DFT (PBEsol) gives hexagonal MoCu2Rh (space group P-6m2, no. 187) a N(E) within ~0.4 eV of EF of 0.841 states/eV per atom.

DFT (PBEsol) predicts that a (100)-oriented surface of marcasite-type RuTe2 (space group Pnnm, no. 58) (film thickness 13.4 Å) (remark: doubtful: it includes the strain energy of another functional's geometry) has a surface formation energy of 1.54 J/m2.

DFT (PBE) predicts that a neutral manganese self-interstitial in orthorhombic MnS (space group Cmc2_1, no. 36) (32 atoms/cell) has a total magnetic moment per cell of 3 Bohr magnetons and a maximum atom-resolved spin moment of 3.867 Bohr magnetons.

SevenNet-l3i5+D3(BJ) (machine-learned potential) predicts that rhombohedral ScAlO3 (space group R3m, no. 160) has a formation energy of -3.33 eV/atom.

DFT (PBEsol) predicts that monoclinic MgZn2Cd3O6 (space group Cm, no. 8) has a hole eff. mass (directional harmonic avg.) of 0.312 m₀ and a mixing energy relative to MgZn5O6 and MgCd5O6 in the P31m structure of 3.561 meV/atom.

DFT (r2SCAN) predicts that a (100)-oriented surface of rutile VO2 (space group P4_2/mnm, no. 136) (film thickness 9.1 Å) has a surface formation energy of 0.75 J/m2.

optB88-vdW gives PdAu (space group P-6m2) a N(E) within ~0.2 eV of EF of 0.586 states/eV per atom and a Fermi velocity averaged over the Fermi surface of 5.582 10⁵ m/s.

DFT (PBEsol) gives the (001) surface of Mg4ZnO5 (space group Immm) (7.5 Å film) a valence band maximum below the vacuum level of 4.59 eV.

r2SCAN+rVV10 gives a (100)-oriented surface of tetragonal Zn4Se2TeS (space group I-42m, no. 121) (film thickness 14.2 Å) a valence band maximum below the vacuum level of 4.83 eV.

DFT (r2SCAN) predicts that the (10-10) surface of NiAs-type IrSn (space group P63/mmc) (10.4 Å film) (remark: doubtful: it includes the strain energy of another functional's geometry) has a surface formation energy of 1.34 J/m2.

DFT (r2SCAN) gives a neutral tellurium antisite on the selenium site in trigonal Zn3SeTe2 (space group P3m1, no. 156) (24 atoms/cell) an average outward movement of the atoms coordinating the defect site of 0.117 Å and a maximum host-atom displacement of 0.160 Å.

PBE+D4 predicts that a (100)-oriented surface of orthorhombic Al5P2As3 (space group Imm2, no. 44) (film thickness 7.9 Å) has a computed min. direct gap of 1.322 eV.

DFT (PBE) predicts that a neutral N vacancy in willemite-II Si3N4 (space group I-43d) (28-atom cell) has a total magnetic moment per cell of 1 Bohr magnetons and a maximum atom-resolved spin moment of 0.265 Bohr magnetons.

r2SCAN+D3(BJ) gives Sb2SeS2 (space group Pnma) (remark: doubtful: it includes the strain energy of another functional's geometry) a mixing energy relative to Sb2Se3 and Sb2S3 in the Pnma structure of 2.133 meV/atom.

DFT (PBE) gives a neutral scandium self-interstitial in rhombohedral MgScAlO4 (space group R3m, no. 160) ((0001) biaxial strain ε = +0.5% (indexed on the ordered crystal's axes), 28 atoms per cell, elemental reference states) a defect formation enthalpy ΔHf of 5.28 eV.

DFT (PBE) predicts that nickel on the copper site in L10 AuCu (space group P4/mmm, no. 123) (substitution level 1/16) has an energy of substitution of 0.27 eV.

PW91 predicts that CuAu-ordered AlGaAs2 (space group P-4m2, no. 115) has a mean atomic volume of 23.7 Å³ per atom.

DFT (PBEsol) gives a (100)-oriented surface of orthorhombic TaNbP2 (space group Imm2, no. 44) (film thickness 10.0 Å) a surface formation energy of 3.03 J/m2.

HSE06@PBE predicts that Cd substituting for Li in LiF2H (space group R-3m) (1 in 16) has a computed max. energy gap near EF of 6.134 eV, a computed energy separation between the highest filled and lowest empty states of 1.359 eV, a total magnetic moment per cell of 1 Bohr magnetons and a maximum atom-resolved spin moment of 0.277 Bohr magnetons.

PBE+D3(BJ) gives a 2D form of monoclinic NbMo2S6 (space group Cm, no. 8) (2-layer) an average nearest-neighbor distance ⟨dNN⟩ of 2.410 Å, a geometric thickness (center to center of the outermost atoms) of 8.995 Å and an avg. interlayer spacing of 5.874 Å.

When VCoSi (Pnma) is measured, the volume is 12.23 Å³/atom (293 K, diffraction). DFT (PBE) gives cubic VCoSi (space group F-43m, no. 216) a mean atomic volume of 13.2 Å³ per atom.

revPBE+D3 gives N substituting for O in Zn4SO3 (space group P-43m) (1 in 12) (remark: doubtful: it includes the strain energy of another functional's geometry) an energy of substitution of 4.09 eV.

DFT (r2SCAN) gives orthorhombic SnSi2O6 (space group C222, no. 21) a D_calc of 3.091 g/cm^3, an average nearest-neighbor distance ⟨dNN⟩ of 1.646 Å, a lattice constant a of 5.188 Å, a b-axis lattice constant of 9.555 Å, a lattice constant c of 5.870 Å and a mean bond length at the Si site for 4-fold coordination of 1.611 Å.

DFT (PBE) gives a neutral N vacancy (site 2 of 2) in Ti5CN4 (space group R-3m) (40-atom cell, from the pure elements) a defect formation enthalpy ΔHf of 2.47 eV.